First-principles data

Q: What does MACE-MPA-0 (machine-learned potential) give for tetragonal MgY₂O₄ [I4/mmm] (remark: without LO-TO splitting)?
A: The maximum zone-center phonon frequency (no LO-TO splitting) is 808 cm-1.

Q: What does PBE+D3(BJ)+SOC give for InSb (indium antimonide) (at a pressure of 8 GPa) (remark: without LO-TO splitting)?
A: The maximum zone-center phonon frequency (no LO-TO splitting) is 208 cm-1.
In experiments on InSb (zincblende, F-43m) at ambient pressure, the highest zone-centre phonon is 179.6 cm⁻¹ (300 K, polarized micro-Raman).

Q: What does PBEsol give for vacancy-ordered double perovskite Rb2SnCl6 [Fm-3m] (remark: without LO-TO splitting)?
A: The maximum zone-center phonon frequency (no LO-TO splitting) is 300 cm-1.
Experimentally, it has a highest zone-centre phonon of 318 cm⁻¹ (at room temperature, by Raman spectroscopy, on small crystals).

Task: estimate the revPBE result for orthorhombic PbGe₃O₈ [Cmmm] (remark: without LO-TO splitting).
Answer: maximum zone-center phonon frequency (no LO-TO splitting) 717 cm-1

Q: What does SevenNet-l3i5 (machine-learned potential) give for NaCl-type protactinium monocarbide (remark: without LO-TO splitting)?
A: The maximum zone-center phonon frequency (no LO-TO splitting) is 244 cm-1.

Q: What does PBEsol+D3 give for trigonal ordered Cd₀.₅Hg₀.₅S₀.₅Se₀.₅ [P3m1] (+1.6% [0001] uniaxial strain, lateral dimensions fixed) (remark: without LO-TO splitting)?
A: The maximum zone-center phonon frequency (no LO-TO splitting) is 278 cm-1.

Q: What does PET-OMat-S (machine-learned potential) give for orthorhombic Ga₂AlAs₃ [Imm2] (+1.6% [010] uniaxial strain, lateral dimensions fixed) (remark: without LO-TO splitting)?
A: The maximum zone-center phonon frequency (no LO-TO splitting) is 338 cm-1.

Task: estimate the vdW-DF-C09 result for B1 indium nitride (remark: without LO-TO splitting).
Answer: maximum zone-center phonon frequency (no LO-TO splitting) 281 cm-1
Experimentally, InN (F-43m) has a highest zone-centre phonon of 457 cm⁻¹ (film, Raman scattering).

Task: estimate the PBE result for zinc-blende GeC [F-43m] (remark: without LO-TO splitting).
Answer: maximum zone-center phonon frequency (no LO-TO splitting) 645 cm-1

Task: estimate the r2SCAN result for a two-dimensional crystal of Sb₂Se₂Te (+3% equibiaxial in-plane strain) (remark: without LO-TO splitting).
Answer: maximum zone-center phonon frequency (no LO-TO splitting) 181 cm-1

Task: estimate the PET-MAD-S 1.6 (machine-learned potential) result for trigonal ordered Cd₀.₅Zn₀.₅Se [P3m1] (at a pressure of 2 GPa) (remark: without LO-TO splitting).
Answer: maximum zone-center phonon frequency (no LO-TO splitting) 220 cm-1

Q: What does EAM (force field) give for orthorhombic Fe₂Co₃Ni₃ [Pmmm] (remark: without LO-TO splitting)?
A: The maximum zone-center phonon frequency (no LO-TO splitting) is 311 cm-1.

Q: What does PBE give for rhombohedral ordered Mg₀.₅Zn₀.₅O [R3m] (remark: without LO-TO splitting)?
A: The maximum zone-center phonon frequency (no LO-TO splitting) is 528 cm-1.

Q: What does PET-OMat-S (machine-learned potential) give for tetragonal TiTaRu₂ [P4/mmm] (+2% [001] uniaxial strain, lateral dimensions fixed) (remark: without LO-TO splitting)?
A: The maximum zone-center phonon frequency (no LO-TO splitting) is 260 cm-1.

Task: estimate the LDA result for orthorhombic ordered Sn₀.₅Si₀.₅O₂ [Cmmm] ((001) plane strained biaxially by +1.6%) (remark: without LO-TO splitting).
Answer: maximum zone-center phonon frequency (no LO-TO splitting) 814 cm-1

Task: estimate the LDA result for C40 chromium disilicide ((0001) plane strained biaxially by -1.5%) (remark: without LO-TO splitting).
Answer: maximum zone-center phonon frequency (no LO-TO splitting) 501 cm-1
Experimentally, unstrained CrSi2 (P6422) has a highest zone-centre phonon of 456 cm⁻¹ (single crystal, 295 K, circularly polarised Raman).

Task: estimate the PET-OMat-S (machine-learned potential) result for a two-dimensional crystal of CdS (cadmium sulfide) (remark: without LO-TO splitting).
Answer: maximum zone-center phonon frequency (no LO-TO splitting) 213 cm-1

Task: estimate the PBEsol result for HfTiN2 [P4/mmm] (at 4 GPa) (remark: without LO-TO splitting).
Answer: maximum zone-center phonon frequency (no LO-TO splitting) 590 cm-1

Q: What does r2SCAN give for cubic K₂TaBiO₆ [Fm-3m] (using the K₂TaNbO₆ cell parameters) (remark: without LO-TO splitting)?
A: The maximum zone-center phonon frequency (no LO-TO splitting) is 927 cm-1.

Q: What does PBEsol give for tetragonal YCoGa₅ [P4/mmm] (remark: without LO-TO splitting)?
A: The maximum zone-center phonon frequency (no LO-TO splitting) is 253 cm-1.

Q: What does r2SCAN give for tetragonal HfAu₂ [I4/mmm] (remark: without LO-TO splitting)?
A: The maximum zone-center phonon frequency (no LO-TO splitting) is 145 cm-1.

Task: estimate the PBE result for ZrO2 [P42/nmc] (+1.5% biaxial strain in the (001) plane) (remark: without LO-TO splitting).
Answer: maximum zone-center phonon frequency (no LO-TO splitting) 606 cm-1
As measured, unstrained ZrO2 (tetragonal, P42/nmc) has a highest zone-centre phonon of 648 cm⁻¹ (powder, Raman spectroscopy).

Task: estimate the PBE result for alpha-cesium chloride (remark: without LO-TO splitting).
Answer: maximum zone-center phonon frequency (no LO-TO splitting) 77 cm-1
Measurements on CsCl (Pm-3m) find a highest zone-centre phonon of 101 cm⁻¹ (film, far-infrared transmission).

Task: estimate the PBE result for HfTiO4 [I-4m2] (remark: without LO-TO splitting).
Answer: maximum zone-center phonon frequency (no LO-TO splitting) 660 cm-1